Calculated properties

r2SCAN+rVV10 predicts that Eu2W3O12 (C2/c) has an atomization energy per atom of 6.46 eV/atom.
LAK gives inverse spinel Fe2TiO4 (Imma) an atomic volume of 11.2 Å^3/atom. When Fe2TiO4 (Fd-3m) is measured, the volume is 11.14 Å³/atom (diffraction).
RPBE predicts that cubic pyrochlore Cd2Re2O7 has a local spin moment on Re of 0.06 μ_B.
r2SCAN+rVV10 predicts that Fe3Al (Fm-3m) has an atomic volume of 12.0 Å^3/atom.
r2SCAN+D3 predicts that Li1 N3 (C2/m) has an elastic tensor component C33 of 156 GPa, an elastic tensor component C44 of 4.9 GPa and an elastic tensor component C66 of 24.2 GPa.
optB86b-vdW predicts that tetragonal Mn2Sb (P4/nmm) has a net spin moment of 0.46 μ_B/atom. In the lab, it shows a saturation moment per atom of 0.624 μB (Cu2Sb (C38) type, extrapolated to 0 K, magnetization).
RPBE gives Na5Al3F14 (P4/mnc) a lattice parameter a of 7.295 Å and a cell length c of 10.803 Å. Experimentally, it has a = 7, c = 10.39 Å (chiolite, powder, 298 K, X-ray diffraction).
LAK gives Heusler Co2TiAl (Fm-3m) an E_form of -0.51 eV/atom. When it is measured, the formation enthalpy is -220 kJ/mol (powder, 298 K, high-temperature direct synthesis calorimetry).
r2SCAN0 gives L12 LuPt3 an atomic volume of 16.4 Å^3/atom. Experiment gives LuPt3 (Pm-3m) a volume of 16.33 Å³/atom (diffraction).
MS2 predicts that YAB (YAl3(BO3)4) (R32) has a lattice parameter a of 9.276 Å and a cell length c of 7.216 Å. In experiments on YAl3(BO3)4 (R32), a = 9.295 Å.
BLYP gives Ba3 Ni1 O9 Ta2 (P-3m1) (remark: of the electrons alone, at long wavelengths) an index of refraction (n) of 2.29 and a double refraction of 0.0102.
rVV10 predicts that Ce7 Ni3 (P63mc) has an atomic volume of 24.7 Å^3/atom.
SCAN predicts that Ge1 Li2 Zn1 (F-43m) has an E_form of -0.36 eV/atom.
HISS gives ZnAs (Pbca) (on the r2SCAN structure) a computed direct gap E_g^dir of 1.68 eV.
r²SCAN predicts that Heusler Pd2HfIn has a lattice parameter a of 6.541 Å. Experiment gives it a = 6.53 Å (polycrystal, powder XRD).
HSEsol predicts that Ge2 Os1 (C2/m) has a lattice parameter a of 8.932 Å, a b of 3.059 Å, a cell length c of 7.640 Å and a β angle of 119.22 deg.